Computed values

When SrPb2SnO [P4/mmm] is calculated with LAK, the volume is 27 Å³/atom.

When ordered K0.25Rb0.75SrBi [I4mm, No. 107] (+2.4% biaxial strain parallel to (001)) is calculated with HSE06 hybrid DFT, the strain normal to the (001) plane is -2.244 %.

When ZrTlS2Cl [P21/m, No. 11] is calculated with PET-OMat-S (machine-learned potential), the bulk modulus is 27 GPa.

When Cd2Hg2ZnS5 [R3m] is calculated with PET-OMAD-S (machine-learned potential), the formation energy is -0.5 eV/atom.

When AuKO2 [C2/m, No. 12] is calculated with DFT (PBEsol), the bulk modulus is 52 GPa.

When PbSi2CGe2 [P3m1] (+3% biaxial strain in the (11-20) plane, other dimensions held) is calculated with HSE06 hybrid DFT, the energy relative to the unstrained cell is 22.89 meV/atom and the mean in-plane stress, positive in tension is 5.604 GPa.

We ran AM05 on AuKBr2 [P63/mmc, No. 194] and found that its electron effective mass is 0.58 m_e.

We ran vdW-DF2 on MnP-type PtGe [Pnma] and found that its volume is 19 Å³/atom. Experimentally, it has a volume of 16.08 Å³/atom (diffraction).

We ran r2SCAN meta-GGA on MoRbF6 [R-3, No. 148] and found that its volume is 16 Å³/atom.

When Fe2CrCSn [P4/mmm, No. 123] (+3% axial strain in the [001] direction) is calculated with r2SCAN meta-GGA, the lattice constant a is 3.896 Å, the lattice constant c is 4.183 Å, the density is 7.701 g/cm³, the mean distance to the nearest neighbour is 2.138 Å, the shortest distance from Fe to its first shell of neighbours is 1.948 Å and the longest distance from Fe to its first shell of neighbours is 1.948 Å.

When GaAgSc [P-6m2, No. 187] (+0.75% axial strain in the [1-100] direction) is calculated with rSCAN, the density of states within about 0.2 eV of the Fermi level is 0.686 states/eV per atom, the mean Fermi velocity is 4.381 10⁵ m/s, the energy relative to the unstrained cell is 0.529 meV/atom and the uniaxial stress, positive in tension is 1.250 GPa.

We ran SG4 on AgAlSSe [I212121] and found that its electron effective mass is 0.17 m_e.

When BiNaTe2 [R-3m, No. 166] is calculated with PET-MAD-S 1.6 (machine-learned potential), the volume is 33 Å³/atom.

We ran MACE-MPA-0 (machine-learned potential) on Sn2AsS [R-3m, No. 166] and found that its elastic constant C44 is 29.05 GPa, its Poisson's ratio (Hill average) is 0.322, its longitudinal speed of sound in a polycrystal is 3.813 km/s, its transverse speed of sound in a polycrystal is 1.956 km/s and its elastic Debye temperature is 224.9 K.

We ran rVV10 on MgGe2I6 [C2/m] and found that its volume is 36 Å³/atom.

We ran rVV10+SOC on V2SSeTe2 [P3m1] and found that its density of states within about 0.2 eV of the Fermi level is 0.798 states/eV per atom, its largest spin moment on one atom is 1.254 μB and its largest orbital moment on one atom, in size is 0.026 μB.

We ran DFT (PBEsol) on AlNb2ZrC2 [P63/mmc, No. 194] and found that its formation energy is -0.7 eV/atom.

When Ga2Te5 [I4/m, No. 87] (+2.25% axial strain in the [100] direction) is calculated with HSE12, the volume is 33 Å³/atom.

When PtSnSeS2 [C2/m] (-0.75% biaxial strain in the (010) plane) is calculated with rVV10, the volume is 25 Å³/atom.

We ran DFT (PBEsol) on Pb4CdTe5 [I4/mmm] (remark: doubtful: the gap is so narrow that the bands may be inverted) and found that its electron effective mass is 0.15 m_e.

We ran r2SCAN+D3(BJ)-ATM on Li3Ti3Ir3SnSi2 [Imm2] (remark: doubtful) and found that its electron effective mass is 0.77 m_e.

When AuBrCl [P21/m, No. 11] is calculated with vdW-DF-cx, the formation energy is -0.3 eV/atom.

When MoSi2-type PdTi2 [I4/mmm, No. 139] is calculated with HSE06 hybrid DFT, the formation energy is -0.5 eV/atom.

When RbSnScF6 [P1] is calculated with PET-MAD-S 1.6 (machine-learned potential) (remark: doubtful), the lowest optical phonon at the zone centre (negative if imaginary) is 50.63 cm⁻¹.

We ran SevenNet-l3i5 (machine-learned potential) on ZnGeO3 [Amm2, No. 38] and found that its volume is 15 Å³/atom.

We ran HSEsol on NaLiCdO2 [C2/m] (+2.25% biaxial strain in the (001) plane, other dimensions held) and found that its calculated band gap is 2.4 eV.

We ran r2SCAN+D3(BJ) on Hf3Ge3N8 [R-3m, No. 166] and found that its volume is 12 Å³/atom.

We ran HSEsol on CuKO [I4/mmm, No. 139] and found that its calculated smallest direct gap is 2.883 eV.

We ran mBEEF on PtCu [P4/mmm, No. 123] and found that its density of states within about 0.2 eV of the Fermi level is 0.963 states/eV per atom and its mean Fermi velocity is 4.089 10⁵ m/s.

We ran HSE12s on Cd3MnO4 [Pmmm, No. 47] and found that its largest spin moment on one atom is 4.535 μB.

When TiLaC [Pmmn, No. 59] is calculated with r2SCAN meta-GGA, the volume is 21 Å³/atom.

When CuCa2O2F2 [I4/mmm, No. 139] is calculated with SevenNet-l3i5 (machine-learned potential), the formation energy is -2.6 eV/atom.